formula & symmetry & case & measured & method & result \\
\hline
Re$_{2}$S$_{3}$Se & - & 2D slab & - & PBEsol & a-axis length 3.026 angstrom; b lattice parameter 5.697 angstrom; average distance from each atom to its closest neighbor 2.400 angstrom; geometric thickness (center to center of the outermost atoms) 3.407 angstrom \\
platinum disulfide & - & 2D slab & - & PBE & a-axis length 3.571 angstrom; average distance from each atom to its closest neighbor 2.400 angstrom; geometric thickness (center to center of the outermost atoms) 2.456 angstrom \\
WHfS$_{4}$ & P$\bar{6}$m2 & (0001) biaxial strain, ε = -0.8% & - & rev-vdW-DF2 & a-axis length 3.309 angstrom; c-axis lattice parameter 12.33 angstrom; calculated density 6.963 g/cm3; average distance from each atom to its closest neighbor 2.477 angstrom; min. W–1NN distance 2.448 angstrom; maximum distance from W to its first-shell neighbors 2.448 angstrom \\
indium bismuthide & Pmmn & (001) biaxial strain, ε = -1% & - & PBEsol & a-axis length 5.494 angstrom; b lattice parameter 6.139 angstrom; c-axis lattice parameter 3.401 angstrom; calculated density 9.376 g/cm3; average distance from each atom to its closest neighbor 3.069 angstrom; min. In–1NN distance 3.069 angstrom \\
In$_{2}$AlNSb$_{2}$ & I$\bar{4}$m2 & (001) biaxial strain, ε = -1% & - & PBEsol & a-axis length 4.081 angstrom; c-axis lattice parameter 18.26 angstrom; calculated density 5.617 g/cm3; average distance from each atom to its closest neighbor 2.443 angstrom; min. Al–1NN distance 2.613 angstrom; maximum distance from Al to its first-shell neighbors 2.613 angstrom \\
EuCo$_{2}$Ga$_{3}$ & Cmcm & - & a = 10.126, b = 7.691, c = 5.191 Å (diffraction, on the paper's own axes) & PBE+U & a-axis length 10.06 angstrom; b lattice parameter 7.715 angstrom; c-axis lattice parameter 5.283 angstrom \\
Al$_{2}$AsN & Cm & (010) biaxial strain, ε = -0.5% & - & r²SCAN & a-axis length 12.83 angstrom; b lattice parameter 3.571 angstrom; c-axis lattice parameter 6.087 angstrom; calculated density 3.823 g/cm3; average distance from each atom to its closest neighbor 2.045 angstrom; min. N–1NN distance 1.883 angstrom \\
LiAgSe & P2$_{1}$ & (001) biaxial strain, ε = +1% & - & PBEsol & a-axis length 4.146 angstrom; b lattice parameter 7.944 angstrom; c-axis lattice parameter 6.683 angstrom; calculated density 5.849 g/cm3; average distance from each atom to its closest neighbor 2.639 angstrom; min. Li–1NN distance 2.606 angstrom \\
CsRbPtCl6 & F-43m & at 2 GPa & - & PBEsol & a-axis length 9.688 angstrom; calculated density 4.574 g/cm3; average distance from each atom to its closest neighbor 2.562 angstrom; min. Cs–1NN distance 3.427 angstrom; maximum distance from Cs to its first-shell neighbors 3.427 angstrom; relative volume variation -10.41 % \\
anatase-type zirconia & - & (001) biaxial strain, ε = -1.5% & unstrained ZrO2 (phase not stated): density 5.9 g/cm³ & PBEsol & a-axis length 3.941 angstrom; c-axis lattice parameter 10.88 angstrom; calculated density 4.844 g/cm3; average distance from each atom to its closest neighbor 2.048 angstrom; min. O–1NN distance 2.048 angstrom; maximum distance from O to its first-shell neighbors 2.162 angstrom \\
Hf$_{2}$Zr$_{3}$O$_{10}$ & I4/mmm & - & - & PBEsol & a-axis length 3.569 angstrom; c-axis lattice parameter 25.24 angstrom; calculated density 8.164 g/cm3; average distance from each atom to its closest neighbor 2.182 angstrom \\
Zr$_{2}$TiSiO$_{8}$ & I$\bar{4}$m2 & (001) biaxial strain, ε = +2% & - & PBE & a-axis length 6.905 angstrom; c-axis lattice parameter 6.148 angstrom; calculated density 4.378 g/cm3; average distance from each atom to its closest neighbor 1.810 angstrom; min. O–1NN distance 1.655 angstrom; maximum distance from O to its first-shell neighbors 1.808 angstrom \\